Computed values

crystal & space group & case & observed & theory & result \\
\hline
Mg3BN3 & P63/mmc & at 12 GPa & Mg3BN3 (P63/mmc) at ambient pressure: volume = 12.46 Å³/atom (diffraction) & hybrid DFT (HSE06) & volume 11 Å3/atom \\
BeZn3SeTe3 & Cm & - & - & DFT (r2SCAN) & E$_f$ -0.6 eV atom⁻¹ \\
Sr-Pt-Ag compound SrPt$_4$Ag & F$\bar{4}$3m & - & - & optB88-vdW & E$_f$ -0.5 eV atom⁻¹ \\
CsRbS (cesium rubidium sulfide) & R$\bar{3}$m & - & - & DFT (LDA) & volume 38 Å3/atom \\